First-principles data

Crystal & Symmetry & Case & observed & Functional & Remark & Result \\
\hline
Ga4Al3As3Sb4 & R3m, #160 & - & - & HSEsol & - & volume per atom 26 Å3/atom \\
Ga4N3As & Pmm2, #25 & - & - & r2SCAN meta-GGA & - & lattice parameter along the a axis 3.371 Å; b lattice parameter 6.851 Å; lattice parameter c 4.731 Å; mass per unit volume 6.016 g/cm^3; mean nearest-neighbour (NN) spacing 2.026 Å \\
MoZnB4 & Immm, #71 & - & - & GGA-PBEsol & - & bulk modulus B_0 251 GPa \\
MgHfPd2 & Fm-3m, #225 & - & - & r2SCAN meta-GGA & - & lattice parameter along the a axis 6.477 Å; mass per unit volume 10.16 g/cm^3; mean nearest-neighbour (NN) spacing 2.804 Å \\
Sn3Pb2SeTe4 & C2/m & - & - & GAM & - & formation energy per atom -0.2 eV/atom \\
LaZn2GaAl & Imm2, #44 & - & - & GGA-PBEsol & - & density of states N(E) averaged over approximately E_F ± 0.2 eV 0.289 states/eV per atom \\
Ta3NbCo4Ge4 & P-43m, #215 & - & - & PBEsol+DMFT & - & computed electronic band gap 1.1 eV \\
Ba2HfO4 & Pbam, #55 & - & - & GGA-PBEsol & - & computed lowest direct band-gap energy E_dir 2.984 eV \\
Pt7Ni2 & P-31m, #162 & biaxially strained by +2.4% in the (11-20) plane, cell otherwise fixed & - & r2SCAN meta-GGA & - & computed electronic band gap 0.0 eV \\
scheelite-type HfGeO4 & - & +1.2% biaxial strain parallel to (001) & - & DD-RSH-CAM+SOC & - & computed lowest direct band-gap energy E_dir 7.541 eV \\
InGa3N4 & R3m, #160 & applied [1-100]–[11-20] shear of +2.25% & - & SevenNet-0 (machine-learned potential) & without LO-TO splitting & maximum zone-center phonon frequency (no LO-TO splitting) 653 cm-1 \\
tetragonal perovskite SrHfO3 & - & +0.75% biaxial strain parallel to (110) & - & r2SCAN meta-GGA & - & lattice strain perpendicular to the (110) planes -0.378 % \\
Na2TlInBr4 & P2/m, #10 & -1.5% [100] uniaxial strain & - & MACE-MPA-0 (machine-learned potential) & - & strain energy 0.323 meV/atom; σ (uniaxial, tension positive) -0.205 GPa \\
BSeCl & Amm2 & +1% uniaxial strain along [010] & - & r2SCAN+rVV10 & - & volume per atom 24 Å3/atom \\
Ti2CN4 & P-3m1, #164 & - & - & GGA-PBEsol & - & volume per atom 10 Å3/atom \\
GeBi4Te7 & P-3m1, #164 & biaxially strained by -3% in the (0001) plane, cell otherwise fixed & unstrained GeBi4Te7 (P-3m1): band gap 0.22 eV (0 K) & rVV10 & - & computed lowest direct band-gap energy E_dir 0.431 eV \\
In5N2P2As & R3m, #160 & - & - & PET-OMat-S (machine-learned potential) & - & lowest zone-centre optic mode frequency (negative when imaginary) 32.64 cm-1 \\
alpha-quartz SiO2 & - & +0.5% [0001] uniaxial strain & unstrained SiO2 (P3121): thermal conductivity 6.21 W/(m K) (single crystal, in the basal plane, 300 K, TPRC recommended value from compiled measurements); unstrained SiO2 (low quartz, P3121): thermal conductivity 10 W/(m K) (single crystal, along c, 298 K); unstrained SiO2 (quartz, P3121): thermal conductivity 9 W/(m K) (typical rounded value) & GGA-PBEsol & - & lowest zone-centre optic mode frequency (negative when imaginary) 118.8 cm-1; Tr(κ_L)/3 at room temperature 4.844 W m⁻¹ K⁻¹; κ_ph(300 K) perpendicular to the c axis 3.858 W m⁻¹ K⁻¹; lattice thermal conductivity κ_L along c at room temperature 6.817 W m⁻¹ K⁻¹; mean κ_lat of the monoisotopic crystal at room temperature 4.854 W m⁻¹ K⁻¹ \\
Ge5SSe2Te2 & R3m, #160 & - & - & DFT-LDA & - & volume per atom 23 Å3/atom \\
BaSb2O6 & Pbam, #55 & - & - & N12 & without LO-TO splitting & maximum zone-center phonon frequency (no LO-TO splitting) 758 cm-1 \\
MgCd3Zn2Se6 & P3m1, #156 & - & - & HSE06 hybrid DFT & - & computed lowest direct band-gap energy E_dir 1.816 eV \\
Ga4PAs2Sb & R3m, #160 & - & - & DFT-LDA & - & formation energy per atom -0.2 eV/atom \\
tetragonal YC2 & I4/mmm & +2% uniaxial strain along [110], other dimensions held & unstrained YC2 (CaC2 type (C11a), body-centred tetragonal, I4/mmm): band gap 0 eV (a metal, no gap) & HISS & - & computed electronic band gap 0.0 eV \\
Lu3Ni2Au & P4/mmm, #123 & - & - & MACE-MPA-0 (machine-learned potential) & - & formation energy per atom -0.6 eV/atom \\